DFT results

Mo₃NbTa₂ (I4/mmm) / DFT-PBEsol / theoretical energy gap: 0.00 eV
ScMnPt4 (F-43m) / AM05 (remark: doubtful: it includes the strain energy of another functional's geometry) / ΔHf: -0.47 eV/atom
C₆H₁₀N₄O (P-1) / rVV10 / average volume per atom: 9.9 Å3/atom; vs observed: volume 10.34 Å³/atom (123 K, diffraction)
Ti3HfSSe7 (Cm), on the lattice of Sn3HfSSe7 / hybrid DFT (HSE06) (remark: doubtful: the cells may differ in a second way, such as a distortion that only some of them made, so their differences needn't come from the stated change) / theoretical minimum vertical band gap: 0.935 eV
AuRhTa (I4mm) / DFT (LDA) / D(E) averaged from about 0.2 eV below to about 0.2 eV above EF: 0.586 states/eV per atom / mean Fermi velocity ⟨vF⟩: 3.630 10⁵ m/s
HgBr2 (Cmc21) / GW (G0W0@PBE) / theoretical energy gap: 3.65 eV; vs observed: band gap 3.6 eV
α-boron (R-3m), uniaxial strain ∥ [11-20]: +1.6%, transverse dimensions constant / TASK / theoretical minimum vertical band gap: 2.276 eV; vs observed: B (amorphous): smallest direct gap 1.38 eV (film, from spectral dependence of imaginary permittivity, optical constants)
lutetium monoselenide (LuSe) (P6₃/mmc) / DFT-PBEsol / theoretical energy gap: 0.00 eV
ZnSiPSb (Cc), using the ZnSiPAs cell parameters / DFT (LDA) / effective mass of electrons: 0.34 m₀
MnNi6Ga (P4/mmm), -2.4% uniaxial strain along [001], other dimensions held / LAK (remark: doubtful) / strain energy: 4.144 meV per atom / applied uniaxial stress (σ > 0 for tension): -5.321 GPa
IrRuLu₂ (Fm-3m), using the Sc₂RuIr cell parameters / hybrid DFT (HSE06) / elastic modulus C44: 109.9 GPa / Poisson's ratio (Voigt–Reuss–Hill average): 0.306 / polycrystalline longitudinal sound velocity: 4.875 km s⁻¹ / aggregate shear-wave velocity VS: 2.577 km s⁻¹ / Debye temperature from elastic constants: 338.2 K
Sn₂Pb₃MgS₆ (P3m1), under biaxial strain of -1% in the (0001) plane / PBE0 (remark: doubtful: the step to a band edge, which was taken from another method's bands, may not hold here) / theoretical minimum vertical band gap: 1.027 eV
Au₃Ti (Pm-3m) / DFT (r2SCAN) / compression modulus: 142 GPa
In₄NAsBi₂ (P3m1), using the In₄NAsSb₂ cell parameters / BEEF-vdW / D(E) averaged from about 0.2 eV below to about 0.2 eV above EF: 0.305 states/eV per atom
VTiO₄ (I4₁md), +1% uniaxial deformation along [100] / MACE-MPA-0 (machine-learned potential) / strain energy: 0.720 meV per atom / applied uniaxial stress (σ > 0 for tension): 1.924 GPa
Sn₃CaSr₂O₉ (Pm) / DFT (r2SCAN) / ΔHf: -2.48 eV/atom
CoMgGe (P4/nmm) / PET-OMat-S (machine-learned potential) / average volume per atom: 15.6 Å3/atom
Ga₂AsSb (Aem2) / DFT (r2SCAN) / calculated density: 5.440 g/cc / mean nearest-neighbor separation: 2.507 Å / unit cell dimension a: 8.361 Å / b: 8.352 Å / c-axis length: 11.75 Å
Al₂NiFe (P4/mmm) / DFT (r2SCAN) (remark: without LO-TO splitting) / highest phonon wavenumber at q = 0 (without LO–TO splitting): 405 1/cm
Bi₂AuK₂Cs₃ (R-3m) / DFT-PBEsol / average volume per atom: 41.6 Å3/atom
HgZnSSe (R3m), -3% biaxial strain in the (0001) plane / DFT-PBEsol / min. optical phonon freq. at Γ (imag. as negative): 31.40 1/cm
Al₆NAs₅ (R3) / hybrid DFT (HSE06) / compression modulus: 87 GPa
AlIn₂AgLa (I-4m2) / PBEsol+D3 / theoretical energy gap: 0.00 eV
URhSn5 (P4/mmm) / hybrid DFT (HSE06) / magnetic moment: 0.36 μB/atom
LaCuS2 (P63/mmc) / AM05 / ΔHf: -1.26 eV/atom
CH₃Cl (Cmc2₁) / HSE06+D3 / distance from C to its farthest first-shell neighbor: 1.087 Å
Tl₂TaTi₃C₂ (P3m1) / hybrid DFT (HSE06) / ΔHf: -0.65 eV/atom
SnRh₆Cr (P4/mmm) / DFT (r2SCAN) / D(E) averaged from about 0.2 eV below to about 0.2 eV above EF: 0.816 states/eV per atom / spin polarization near the Fermi level: 24.42 % / maximum atom-resolved spin moment: 2.284 μB
C₁₀H₄Br₂N₄S₄ (P2₁/c) / r2SCAN+D3(BJ) / theoretical minimum vertical band gap: 1.416 eV
AuNi₂Cu₉ (P4/mmm), using the Pd₉Ni₂Au cell parameters / DFT-PBEsol / mean nearest-neighbor separation: 2.657 Å / average nearest-neighbor distance at the 12-coordinate Cu site: 2.715 Å
1T-vanadium diselenide, at 0.5 GPa / PBEsol+DMFT / largest long-lived d-shell local moment in the paramagnetic state: 0.610 μB / largest instantaneous d-shell magnetic moment: 1.926 μB / m*/m_band: 1.592
K2PbSnGeTe4 (Cm) / DFT (r2SCAN) / strong-absorption onset (α = 10 μm⁻¹): 1.411 eV / reflectivity at 589 nm: 34.74 % / refractive index n (λ = 589 nm): 3.383 / refractive index n (λ = 193 nm): 1.090 / extinction coefficient k at 193 nm: 1.633